DFT results

PBE+D3(BJ) run on AlBAs₂ (P-3m1) (remark: doubtful) finished: length of lattice vector c = 13.97 angstrom
GFN1-xTB (tight binding) run on diamond (carbon), +3% isotropic strain within the (110) plane finished: strain energy Es = 40.71 meV per atom, mean in-plane stress σ∥ (positive = tensile) = 37.07 GPa
GGA-PBE run on Hg₂SnSe₂Te (Imm2) finished: near-Fermi-level density of states (DOS, window half-width ≈ 0.2 eV) = 0.296 states/eV per atom
MACE-MPA-0+D3(BJ) (machine-learned potential) run on W₂S₃Te (Imm2), +1.6% isotropic strain within the (010) plane finished: volume per atom = 20 Å³ per atom
GGA-PBE run on CdZn₄Se₅ (I-4m2), uniaxial strain ∥ [001]: -2% finished: average strain perpendicular to the loading direction = 0.769 %
r²SCAN run on GaAlNP (P3m1) finished: ΔEf = -0.5 eV atom⁻¹
SevenNet-l3i5+D3(BJ) (machine-learned potential) run on HgZnS2 (P3m1) finished: elastic tensor component C44 = 16.33 GPa, Poisson's ratio (Voigt–Reuss–Hill average) = 0.369, polycrystalline longitudinal elastic wave velocity vl = 3.805 km/s, shear sound speed (polycrystalline) = 1.734 km/s, Debye temperature from elastic constants = 205.7 K
WC run on Ti2NbN3 (Immm) (remark: doubtful: it includes the strain energy of another functional's geometry) finished: ΔEf = -1.7 eV atom⁻¹
r²SCAN run on TlAuNAs (R3m), under 3 GPa finished: volume per atom = 20 Å³ per atom
GLLB-SC run on GeSiO₄ (C2), +0.8% isotropic strain within the (001) plane finished: electron effective mass m* = 0.65 m₀
PBE+D3(BJ) run on AgSbI₄ (P3m1) finished: unit-cell edge length a = 4.330 angstrom, length of lattice vector c = 12.37 angstrom, crystallographic density Dx = 6.093 g/cc, mean NN distance = 3.048 angstrom
PET-MAD-S 1.6 (machine-learned potential) run on lithium bromide (Fm-3m), in the unit cell of LiCl finished: bulk modulus K = 63 GPa [measured: unstrained LiBr (NaCl structure, Fm-3m): bulk modulus = 23.8 GPa (298 K, adiabatic)]
r²SCAN run on InGa₅P₆ (P3m1), under +3.6% shear between [1-100] and [11-20] finished: mean NN distance = 2.375 angstrom, shortest In–X distance (X in the first shell) = 2.470 angstrom, longest In bond length in the first coordination shell = 2.552 angstrom
GGA-PBE run on SnGe₃I₈ (P-6m2) finished: electron effective mass m* = 0.78 m₀
PET-OMat-S (machine-learned potential) run on rhombohedral Sb (R-3m), -1.5% biaxial strain in the (10-10) plane finished: volume per atom = 31 Å³ per atom [measured: unstrained Sb (R-3m): volume = 29.96 Å³/atom (4 K, diffraction)]
r²SCAN run on YSc2N3 (P-3m1), +1% uniaxial strain along [0001] finished: strain energy Es = 1.470 meV per atom, uniaxial tensile stress (negative in compression) = 3.796 GPa